Simulation summary

Within DFT-PBEsol, Ta2Cl (C2/m) is found to have a formation energy of -0.11 eV per atom.

HgSO4 (F-43m) (at 4 GPa) was studied in PET-MAD-S 1.6+D3(BJ) (machine-learned potential), where its volume equals 23.3 Å³ per atom. Experimentally, HgSO4 (Pmn21) at ambient pressure has a volume of 12.59 Å³/atom (diffraction).

Within HSE06@PBE, ordered WS0.75SeTe0.25 (P3m1) is found to have a computed band gap of 0.97 eV.

Sc2Ti2S7 (C2/m) was studied in MACE-MPA-0 (machine-learned potential) (remark: without LO-TO splitting), where its highest zone-center phonon equals 395 cm⁻¹.